Simulation summary

According to PET-MAD-S 1.6 (machine-learned potential), F3Na3O3W (R3, no. 146) (+1.2% [0001] uniaxial strain) has a V/N of 13 Å³/atom.
At the HSE06 level, BiGa2S8Sb (Cmmm, no. 65) shows a V/N of 23 Å³/atom.
According to PBEsol, AsCuGa2Se2 (I-4m2, no. 119) has a V/N of 22 Å³/atom.
At the MS-PBEl level, InLi5O4 (P2/m, no. 10) shows a V/N of 9 Å³/atom.
According to PET-OMat-S (machine-learned potential), Nb3W5 (Im-3m, no. 229) has a V/N of 17 Å³/atom.
At the HISS level, Hf2Sb3Sn (P-4m2, no. 115) ((100)-plane biaxial strain: +1.5%) shows a V/N of 24 Å³/atom.
According to MACE-MPA-0+D3(BJ) (machine-learned potential), AuBiO6Sr2 (C2/m, no. 12) ((010)-plane biaxial strain: -0.8%) has a V/N of 15 Å³/atom.
According to OFR2, Ga2P2Sr (R-3m, no. 166) has a V/N of 22 Å³/atom.
According to HSE06, AlIn4NSb4 (R3m, no. 160) has a V/N of 30 Å³/atom.
According to HSE06, AuRu2Y3 (P4/mmm, no. 123) has a V/N of 21 Å³/atom.
At the r2SCAN level, Hg3ZnSe4 (R3m) shows a V/N of 28 Å³/atom.
According to LDA, AlBN2 (P-4m2, no. 115) has a V/N of 8 Å³/atom.
At the r2SCAN level, ordered HgSe0.25S0.75 (Amm2, no. 38) shows a V/N of 28 Å³/atom.
At the r²SCAN+D3(BJ)-ATM level, Bi2O7Si2 (C2/m, no. 12) (P = 3 GPa) shows a V/N of 13 Å³/atom.
According to PBEsol, C5Si4Ta (P3m1, no. 156) has a V/N of 11 Å³/atom.
According to PBEsol, Ca2Ge3Pd2Ru2Si (C2, no. 5) has a V/N of 17 Å³/atom.
At the PBEsol level, ZnHg2SSe2 (Cmc21) shows a V/N of 25 Å³/atom.
According to PBEsol, ordered In0.4Al0.6N (R3m, no. 160) has a V/N of 12 Å³/atom.
At the HSE06 level, Cd2HgMgTe4 (P-42m, no. 111) (P = 2 GPa) shows a V/N of 33 Å³/atom.
At the MS-PBEl level, Re2TaTi (Pmmm, no. 47) shows a V/N of 15 Å³/atom.
According to r2SCAN, tantalum nitride (TaN) (P-62m, no. 189) (P = 4 GPa) has a V/N of 11 Å³/atom. When TaN (P-62m) at ambient pressure is measured, the volume is 11.34 Å³/atom (diffraction).
According to HSE06, In2Al5Sb4As3 (R3m) has a V/N of 28 Å³/atom.
At the r2SCAN level, AuTa3 (P4/mmm, no. 123) shows a V/N of 18 Å³/atom. As measured, AuTa3 (Pm-3n) has a volume of 17.78 Å³/atom (diffraction).
According to r2SCAN, B2NP (Pmc2_1, no. 26) ((001)-plane biaxial strain: +2.4%) has a V/N of 9 Å³/atom.
At the mBEEF level, AlPd3 (Pm-3m, no. 221) shows a V/N of 14 Å³/atom.
According to PBEsol, Pt4Pd4MgCd (C2/m) (remark: doubtful: it relaxed to a cell whose proportions differ from the given one's by over 8%) has a V/N of 15 Å³/atom.
At the LDA level, niobium disilicide (NbSi2) (Cmcm, no. 63) shows a V/N of 15 Å³/atom. Experimentally, NbSi2 (P6222) has a volume of 14.60 Å³/atom (diffraction).
According to PBEsol, zinc telluride (ZnTe) (F-43m, no. 216) has a V/N of 28 Å³/atom. In the lab, ZnTe (F-43m) shows a volume of 28.22 Å³/atom (diffraction).
According to HSE06, CaZnSe2 (R-3m) has a V/N of 22 Å³/atom.
According to r2SCAN, barium aluminate (BaAl2O4) (P6_322, no. 182) (-1.5% [0001] uniaxial strain) has a V/N of 15 Å³/atom. When unstrained BaAl2O4 (P6322) is measured, the volume is 14.88 Å³/atom (diffraction).
At the SCAN+rVV10 level, LaTi2Ir3 (P4/mmm) shows a V/N of 17 Å³/atom.
At the r²SCAN+D3(BJ)-ATM level, Cu2InAlS4 (I-42m) (-1.5% uniaxial strain along [001]) shows a V/N of 19 Å³/atom.